PdIr2 (I4/mmm), uniaxially strained by -4.5% along [001], zero transverse strain by PET-MAD-S 1.6 (machine-learned potential) (remark: without LO-TO splitting) → highest zone-center phonon 223 cm⁻¹
AuOH (Fddd) by PBE → bulk modulus 104 GPa
W3MoS4Se4 (Cm) by PBE+D3(BJ) → volume 18.7 Å³ per atom
ordered Cd0.5Hg0.5Se (R3m), ε_biax = -3% in the (0001) plane by Stillinger-Weber (force field) → energy relative to the unstrained cell 16.43 meV/atom, mean in-plane stress, positive in tension -3.246 GPa
AsPN2Br4 (Cm) by PBE+D3(BJ) → mean distance from the Br site to its first shell of neighbours 2.276 Å
NiPt2Co (Pmmm), ε_biax = -1.5% in the (001) plane by PBEsol → density of states within about 0.2 eV of the Fermi level 1.112 states/eV per atom, mean Fermi velocity 3.253 10⁵ m/s, spin polarisation near the Fermi level -50.22 %, largest spin moment on one atom 1.970 μB, energy relative to the unstrained cell 9.800 meV/atom, mean in-plane stress, positive in tension -7.481 GPa
Al2GaP3 (Cm) by PBE → computed band gap 1.67 eV
Sb2Se3 (Pnnm) by PBE+D3(BJ) → density 6.168 g/cm³, mean distance to the nearest neighbour 2.694 Å, lattice constant a 9.890 Å, lattice constant b 13.18 Å, lattice constant c 3.970 Å, mean distance from the Sb site to its 3 nearest neighbours 2.767 Å; vs experimental value: Sb2Se3 (Pnma): density = 5.81 g/cm³ (300 K)
InGaS2 (P-6m2) by GW (G0W0@PBE) → computed band gap 1.89 eV
Cd2MgSeTe2 (P3m1), +2% biaxial strain in the (0001) plane by PBE0@PBE → computed band gap 1.85 eV
IrPt (C2/m), at 8 GPa by CHGNet 0.3.0 (machine-learned potential) → volume 14.7 Å³ per atom
VNb2TaC2 (Cm), +2.4% [100] uniaxial strain by MACE-MPA-0 (machine-learned potential) → volume 13.4 Å³ per atom
ZnPbSSe (P3m1) by LDA → lowest optical phonon at the zone centre (negative if imaginary) 15.40 cm⁻¹
Ti2ZrPb3O9 (Pmm2) by PET-OMat-S+D3(BJ) (machine-learned potential) → volume 13.5 Å³ per atom
VTiTa2B4 (P2/m) by PBEsol → volume 11.2 Å³ per atom
WP (P-6m2) by vdW-DF-C09 (remark: without LO-TO splitting) → highest zone-center phonon 403 cm⁻¹
ordered Sn0.25Ge0.5Si0.25O2 (Pmmm), -1% [010] uniaxial strain by MACE-MPA-0+D3(BJ) (machine-learned potential) → volume 9.8 Å³ per atom
NbAs (I41md), -1.5% biaxial strain in the (100) plane by PBEsol → lattice constant c 11.42 Å, density 8.258 g/cm³, mean distance to the nearest neighbour 2.589 Å, shortest distance from Nb to its first shell of neighbours 2.581 Å, longest distance from Nb to its first shell of neighbours 2.600 Å, strain normal to the (100) plane 1.517 %; vs experimental value: unstrained NbAs (tetragonal NbAs-type, I41md): a = 3.452, c = 11.673 Å (300 K, powder XRD); unstrained NbAs (tetragonal, I41md): density = 7.93 g/cm³
Os21Mn2Ti5 (P-3m1) by PBE → magnetic moment 0.01 μB per atom
InFe3O6 (R3) by SevenNet-l3i5 (machine-learned potential) → volume 11.2 Å³ per atom
W2MoO9 (Cmmm), -0.75% uniaxial strain along [010] by vdW-DF2 → computed band gap 0.22 eV
NbScO4 (Cmmm), -1.5% [010] uniaxial strain by PET-OMat-S (machine-learned potential) → volume 12.2 Å³ per atom
15R-ZnS by HSE06 → computed smallest direct gap 3.501 eV; vs experimental value: ZnS (sphalerite, F-43m): band gap = 3.6 eV (at Γ)
CuI (R3m) by LDA → volume 26.0 Å³ per atom; vs experimental value: CuI (F-43m): volume = 27.74 Å³/atom (diffraction)